First-principles data

When ZnZrF6 (P-31c) (lattice parameters set to ZnTiF6 values) is calculated with DFT-PBEsol, the elastic stiffness c33 is 103.2 GPa, the elastic stiffness c44 is 45.11 GPa, the polycrystalline Poisson's ratio ν (Hill average) is 0.271, the longitudinal sound velocity v_l (polycrystalline) is 4.347 km s⁻¹, the isotropic aggregate V_S is 2.437 km s⁻¹ and the Debye temperature derived from elastic moduli is 347.3 K.
When WPd8 (I4/mmm) (+1.2% shear strain between [100] and [001]) is calculated with DFT-PBEsol, the near-Fermi-level density of states (DOS, window half-width ≈ 0.2 eV) is 0.771 states/eV per atom, the energy relative to the unstrained structure is 0.720 meV/atom and the τ_shear is 1.338 GPa.
When BeHgZn3Se5 (C222) (40% unlike-species pairs, C2 ordering) is calculated with DFT-HSE06 (remark: doubtful: a label or description may not fit the structure that was computed), the ΔE relative to the Imm2 ordered structure (40% unlike pairs) is 0.748 meV/atom.
When Zr4WN4 (I4/m) is calculated with DFT-PBEsol, the near-Fermi-level density of states (DOS, window half-width ≈ 0.2 eV) is 0.212 states/eV per atom.
When TaSn2S2Se4 (Cm) is calculated with PBEsol+SOC, the near-Fermi-level density of states (DOS, window half-width ≈ 0.2 eV) is 0.215 states/eV per atom.
We ran DFT-PBEsol on La3CeCu2O8 (Amm2) (remark: doubtful: the average over energy may be far from the value at the Fermi level itself, and can even change the other way) and found that its near-Fermi-level density of states (DOS, window half-width ≈ 0.4 eV) is 0.822 states/eV per atom.
We ran PET-MAD-S 1.6 (machine-learned potential) on W3MoSi8 (Cmmm) ((010) plane strained biaxially by +3.6%, remaining dimensions unchanged) and found that its energy relative to the unstrained structure is 48.24 meV/atom and its avg. in-plane stress (+ = tension) is 14.91 GPa.
We ran DFT-HSE06 on Na2SiMoN4 (I-4) (+4.5% (001) biaxial strain) and found that its calculated direct band gap is 3.581 eV, its energy relative to the unstrained structure is 18.58 meV/atom and its avg. in-plane stress (+ = tension) is 4.697 GPa.
When Ni8Si (I4/mmm) is calculated with DFT-HSE06, the calculated band gap E_g is 0.00 eV.
When Zr2Mo2CN3 (Imm2) is calculated with DFT-r2SCAN, the near-Fermi-level density of states (DOS, window half-width ≈ 0.2 eV) is 0.439 states/eV per atom.
We ran mBJ on PbHfO3 (I4/mcm) and found that its calculated direct band gap is 3.397 eV. In the lab, PbHfO3 (perovskite, Pbam) shows a band gap of 3.4 eV (optical measurement).
When Cs3MoO3H3 (R3) (uniaxial [1-100] strain of +2%) is calculated with DFT-HSE06 (remark: doubtful: the cells may differ in a second way, such as a distortion that only some of them made, so their differences needn't come from the stated change), the calculated band gap E_g is 4.09 eV.
We ran DFT-PBEsol on La2Pd4Si4ON (P4/mmm) and found that its calculated band gap E_g is 0.00 eV.
We ran DFT-r2SCAN on MoCl3 (Pm-3m) and found that its near-Fermi-level density of states (DOS, window half-width ≈ 0.2 eV) is 1.163 states/eV per atom and its average v_F is 3.622 10⁵ m/s.
When C2H6S2 (P212121) (+1.5% shear strain between [100] and [010]) is calculated with rVV10 (remark: doubtful: the cell isn't fully relaxed), the directionally averaged hole effective mass (harmonic mean) is 4.093 m0, the energy relative to the unstrained structure is 0.080 meV/atom and the τ_shear is 0.045 GPa.
We ran PET-OMAD-S (machine-learned potential) on Nb2Pt3 (I4/mmm) and found that its Voigt–Reuss–Hill shear modulus is 102.4 GPa, its Young's modulus (Voigt–Reuss–Hill average) is 265.9 GPa, its elastic stiffness c11 is 376.1 GPa, its elastic stiffness c12 is 92.45 GPa, its elastic stiffness c13 is 171.4 GPa and its elastic stiffness c33 is 364.1 GPa.